First-principles data

Calculations on silicon-doped ZrO$_2$ in the polar Pca2_1 phase, Si on 6.25% of cation sites ((111) film, ε$_{xx}$ = ε$_{yy}$ = -1%, single SQS cell (Zr$_{30}$Si$_2$O$_{64}$)) with r2SCAN (remark: not checked against measurements) yield an a-axis lattice parameter of 5.299 Å, a unit-cell dimension along the b axis of 5.044 Å and a lattice parameter c of 5.061 Å.
With PBEsol, we obtain for Gd-doped wurtzite AlN with Gd on 16.7% of cation sites ((0001) film, ε$_{xx}$ = ε$_{yy}$ = -2%, single SQS cell (Al$_{40}$Gd$_8$N$_{48}$)) (remark: not checked against measurements) an a-axis lattice parameter of 3.169 Å and a lattice parameter c of 5.185 Å.
Calculations on layered hexagonal phase of GaN with a boron cation fraction of 16.7%, constrained to stay flat (epitaxially strained to the (0001) plane of the wurtzite phase at -2% biaxial strain, single Ga$_{40}$B$_8$N$_{48}$ SQS) with PBEsol (remark: not checked against measurements) yield an a-axis lattice parameter of 3.012 Å and a lattice parameter c of 5.795 Å.
With r2SCAN+rVV10, we obtain for HfO$_2$ (polar orthorhombic, No. 29) doped with Gd and Ta on 3.12% and 3.12% of the cation sites respectively (relaxed lattice parameters and positions (zero stress), one Hf$_{30}$GdTaO$_{64}$ SQS, no configurational averaging) (remark: not checked against measurements) an a-axis lattice parameter of 5.239 Å, a unit-cell dimension along the b axis of 5.027 Å and a lattice parameter c of 5.052 Å.
Calculations on BaSn$_3$ (P6$_3$/mmc) with r2SCAN yield an a-axis length of 7.370 Å and a c of 5.527 Å. Experimentally, BaSn3 (P63/mmc) has a = 7.228, c = 5.469 Å (120 K, diffraction).
Calculations on YB$_{12}$ (Fm-3m) with r2SCAN yield an a-axis length of 7.489 Å. Experiment gives YB12 (Fm-3m) a = 7.5 Å (cubic D2f).
Calculations on (Mg, Mo)-codoped w-AlN with Mg on 25% and Mo on 8.33% of cation sites (relaxed lattice parameters and positions (zero stress), one Al$_{32}$Mg$_{12}$Mo$_4$N$_{48}$ SQS, no configurational averaging) with HSE06 (remark: not checked against measurements) yield an a-axis lattice parameter of 3.206 Å and a lattice parameter c of 5.040 Å.
With LDA, we obtain for B3-type GaN with cation-site occupancies of 12.5% Zn and 12.5% Ti (relaxed lattice parameters and positions (zero stress), one Ga$_{36}$Zn$_6$Ti$_6$N$_{48}$ SQS, no configurational averaging) (remark: not checked against measurements) an a-axis lattice parameter of 4.475 Å.